Task: estimate the HSE06 result for β-In2Se3 in R-3m.
Answer: calculated direct band gap 1.01 eV
In experiments on In2Se3 (R-3m), the smallest direct gap is 1.16 eV (β, in the basal plane, 300 K, optical absorption).

Task: estimate the r²SCAN result for orthorhombic Ba₂SrAsN in Cmcm.
Answer: average electron effective mass 0.40 mₑ

Q: What does r2SCAN+D4 give for tetragonal Bi₂GeTe₃ in P4/mmm?
A: The heat of formation is -0.05 eV/atom.

Q: What does r2SCAN, from the optical spectrum give for NaBi in P4/mmm?
A: The intraband plasma frequency is 7.54 eV.

Task: estimate the r2SCAN, of the electrons alone, at long wavelengths result for orthorhombic K₂SiAs₂ in Ibam.
Answer: birefringence 0.584 and n 2.372

Task: estimate the r2SCAN+rVV10 result for tetragonal RbCuTe₂ in P4/nmm.
Answer: heat of formation -0.57 eV/atom

Task: estimate the r2SCAN+rVV10 result for monoclinic RbTlO in C2/m.
Answer: net magnetic moment μ 0.00 μB per atom

Q: What does HSE06 give for rhombohedral TlAsTe₂ in R3̄m?
A: The calculated band gap is 0.50 eV.
Measurements on TlAsTe2 (amorphous) find an optical gap of 0.62 eV (300 K).

Task: estimate the phonons alone in r2SCAN, at 300 K result for tetragonal TaSiAs in P4/nmm.
Answer: electron MFP at 300 K from r²SCAN 8.3 nm

Q: What does r²SCAN give for rhombohedral CsLaO₂ in R3̄m?
A: The net magnetic moment μ is 0.00 μB per atom.

Task: estimate the r²SCAN result for rhombohedral GaAlO₃ in R3c.
Answer: crystallographic density Dx 5.32 g/cm3, signed distance to the hull of all other phases (positive above) 14 meV per atom and crystal binding energy relative to isolated atoms 5.67 eV/atom

Task: estimate the rev-vdW-DF2 result for trigonal MgSbI₂ in P3̄m1.
Answer: heat of formation -0.78 eV/atom

Q: What does r²SCAN give for cubic Cu₃VSe₄ in P4̄3m?
A: The crystallographic density Dx is 5.32 g/cm3, the signed distance to the hull of all other phases (positive above) is -126 meV per atom and the crystal binding energy relative to isolated atoms is 3.88 eV/atom.

Task: estimate the HSE06 with spin-orbit coupling result for tetragonal Cd₅Se₄I₂ in P4̄m2.
Answer: calculated band gap 1.66 eV

Task: estimate the PBEsol result for tetragonal Nb₂GaSb₃ in P4̄m2.
Answer: heat of formation -0.32 eV/atom

Task: estimate the r2SCAN+rVV10 result for rhombohedral K₂SnGeSb₂ in R3m.
Answer: crystallographic density Dx 4.20 g/cm3, signed distance to the hull of all other phases (positive above) 31 meV per atom and crystal binding energy relative to isolated atoms 2.87 eV/atom

Q: What does PET-OMAD, Reuss's bound at 300 K (on a structure that the potential relaxed and DFT didn't) give for hexagonal HfTi₂O₃ in P6̄2m?
A: The Reuss bulk modulus at 300 K from a machine-learning interatomic potential is 199 GPa.

Q: What does r²SCAN give for rhombohedral YSe in R3m?
A: The V/N is 24.2 Å^3/atom.
When YSe (Fm-3m) is measured, the volume is 23.19 Å³/atom (diffraction).

Q: What does vdW-DF3-opt2 give for trigonal MoSeS in P3m1?
A: The heat of formation is -0.58 eV/atom.

Q: What does r²SCAN give for RbReO4 in I-4?
A: The heat of formation is -1.97 eV/atom.
Measurements on RbReO4 (I41/a) find a formation enthalpy of -1102.9 kJ/mol (298 K).

Q: What does r2SCAN+rVV10 give for B2OS2 in Cmcm?
A: The V/N is 18.0 Å^3/atom.

Task: estimate the r²SCAN result for 1T-Ta2CS2 in P-3m1.
Answer: V/N 16.6 Å^3/atom

Q: What does r²SCAN give for Gd2Co3B6 in Cmmm?
A: The shear elastic modulus is 145 GPa and the Young's modulus is 349 GPa.

Task: estimate the HSE06 result for Zn2SeS in Cmmm.
Answer: heat of formation -0.87 eV/atom